Computed values

| Crystal | Symmetry | System | experiment | Method | Result |
|---|---|---|---|---|---|
| Al5P2As3(010) surface | Cm | d_slab = 7.9 Å | - | GGA-PBE | electron affinity 4.2 eV |
| Y2ScAlO6 | R-3 | neutral Al vacancy, 40-atom cell | - | r²SCAN | net spin moment of the cell 2.999 μB; largest spin moment on one atom 0.315 μB |
| ZrSSe | P3m1 | sheet, 2 layers | ZrSSe (P-3m1): band gap 1.46 eV (single crystal, n-type, approximate) | LDA | calculated band gap 0.4 eV |
| VO2(R) | - | - | a = 4.517, c = 2.872 Å (diffraction) | GGA-PBEsol | lattice constant a 4.538 Å; lattice constant c 2.804 Å |
| Na3CsO2(100) surface | C2/m | d_slab = 6.7 Å | - | GGA-PBEsol | electron affinity 1.4 eV |
| Sb2Se2Te | R-3m | sheet, 1 layer | - | PBE+D3(BJ) | cleavage energy 0.4 J/m2 |
| NiRuSi4(100) surface | C2/m | d_slab = 18.8 Å | - | LDA | density of states within about 0.2 eV of the Fermi level 0.343 states/eV per atom |
| fcc Ru(001) surface | - | d_slab = 9.4 Å | - | GGA-PBE | density of states within about 0.2 eV of the Fermi level 1.583 states/eV per atom |